## trigonal AlAsSiS (space group P3m1)
HSE06+D3(BJ) results
computed minimum vertical band gap: 2.747 eV

## MgNbVO2F8 (space group Cm)
r2SCAN+D3(BJ) results
computed band gap: 3.1 eV

## rhombohedral BeZnSeTe (space group R3m)
HSE06 results
formation enthalpy: -0.6 eV/atom

## orthorhombic BaCaZn₂Ge₂ (barium calcium zinc germanide) (space group Imm2)
r²SCAN results
V/N: 25 Å³/atom

## trigonal TaSi₅C₆ (space group P3m1)
mTASK results
D(E) averaged from about 0.4 eV below to about 0.4 eV above E_F: 0.142 states/eV per atom

## Al3NSb2 (space group I-4m2)
PBEsol results
lowest optical-branch frequency at the BZ center (negative for an imaginary mode): 39.91 cm-1

## tetragonal YScOSe₂ (space group P4/nmm)
AM05 results
computed band gap: 0.0 eV

## orthorhombic Na₃InP₂ (sodium indium phosphide) (space group Ibam), -2% (001) biaxial strain
PET-OMat-S (machine-learned potential) results
V/N: 25 Å³/atom
experimental value: unstrained Na3InP2 (P21/c): volume = 22.15 Å³/atom (diffraction)

## L12 TaRh3 (space group Pm-3m), -3.6% uniaxial strain along [110]
HSE06 results
lowest optical-branch frequency at the BZ center (negative for an imaginary mode): 122.5 cm-1

## BaIn2AgZn (space group I4mm)
r2SCAN+D3(BJ)+SOC results
V/N: 25 Å³/atom

## hexagonal YLiO₂ (yttrium lithium oxide) (space group P6₃/mmc)
M08-SO results
computed minimum vertical band gap: 6.948 eV

## cubic intermetallic TaRhCoCu (space group F4̄3m)
PET-OMat-S (machine-learned potential) results
G_H: 52.37 GPa
VRH Young's modulus: 145.6 GPa
elastic constant C11: 237.9 GPa
elastic constant C12: 210.5 GPa
elastic constant C44: 116.8 GPa
VRH Poisson's ratio: 0.390

## tetragonal Hg₂SSe (space group P4̄m2)
PET-MAD-S 1.6 (machine-learned potential) results
lowest optical-branch frequency at the BZ center (negative for an imaginary mode): 20.84 cm-1

## orthorhombic LiAgInCl₃ (lithium silver indium chloride) (space group Imm2)
r²SCAN results
density ρ: 3.858 g/cm^3
average distance from each atom to its closest neighbor: 2.598 Å
average distance from Li to its 5 nearest neighbors: 2.519 Å
average distance from Ag to its 5 nearest neighbors: 2.683 Å

## tetragonal intermetallic V₃Ta₅ (space group P4/mmm)
PBEsol results
bulk modulus B_0: 201 GPa

## LiAgGa2Te4 (space group I-4)
PBEsol results
average electron effective mass: 0.12 mₑ

## YAlC (space group Cmcm)
r²SCAN results
electron-phonon resistivity at 300 K: 22 μΩ cm

## Sn2HfGeP4 (space group Cm)
r²SCAN results
remark: doubtful
reciprocal of the direction-averaged inverse hole effective mass: 0.873 mₑ

## CdI2-type vanadium ditelluride, shear strain of +4.5% between the [11̄00] and [112̄0] directions
HSE06+D3(BJ) results
lowest optical-branch frequency at the BZ center (negative for an imaginary mode): 107.4 cm-1

## orthorhombic intermetallic YCoIn₂ (space group Cmcm)
PBEsol results
formation enthalpy: -0.4 eV/atom

## TaIr7 (space group Fm-3m)
BEEF-vdW results
formation enthalpy: -0.3 eV/atom

## monoclinic KLiSnS₂ (potassium lithium tin sulfide) (space group C2/m)
PBEsol results
remark: doubtful
reciprocal of the direction-averaged inverse hole effective mass: 3.030 mₑ

## tetragonal CdMg₄S₄Se (space group I4̄m2), -3% (110) biaxial strain
r²SCAN results
a: 4.101 Å
c: 27.85 Å
density ρ: 2.962 g/cm^3
average distance from each atom to its closest neighbor: 2.461 Å
shortest center-to-vertex distance in the S coordination polyhedron: 2.438 Å
largest S–ligand distance in the first coordination shell: 2.526 Å

## In2Ga5AlAs8 (space group P3m1)
LDA results
remark: doubtful: it includes the strain energy of another functional's geometry
formation enthalpy: -0.3 eV/atom

## Ta2W2Se6TeS (space group Cm)
BEEF-vdW results
formation enthalpy: -0.6 eV/atom

## monoclinic TaP₄ (tantalum phosphide) (space group C2/c)
r²SCAN results
V/N: 17 Å³/atom

## infinite-layer SrCuO2 (space group P4/mmm), +0.8% biaxial strain in the (001) plane
r²SCAN results
V/N: 13 Å³/atom

## tetragonal AgCuIn₂S₄ (silver copper indium sulfide) (space group I4̄2m)
PET-OMat-S (machine-learned potential) results
formation enthalpy: -0.5 eV/atom

## rhombohedral Al₂B₃P₄Sb (space group R3m)
SOGGA results
remark: without LO-TO splitting
maximum zone-center phonon frequency (no LO-TO splitting): 764 cm-1

## rhombohedral Be₂CdZn₂S₅ (beryllium cadmium zinc sulfide) (space group R3m), +3% (112̄0) biaxial strain
r²SCAN results
E(ε) − E(0): 15.70 meV per atom
average in-plane normal stress (+ tensile, − compressive): 4.375 GPa

## hexagonal Cu₂AsTe (space group P6̄m2), constrained to the Pd₂AsTe lattice
HSE06 results
D(E) averaged from about 0.2 eV below to about 0.2 eV above E_F: 0.508 states/eV per atom
mean Fermi velocity ⟨v_F⟩: 7.885 10⁵ m/s

## antifluorite dicalcium silicide, uniaxially strained by +1.5% along [001]
PET-MAD-S 1.6 (machine-learned potential) results
V/N: 31 Å³/atom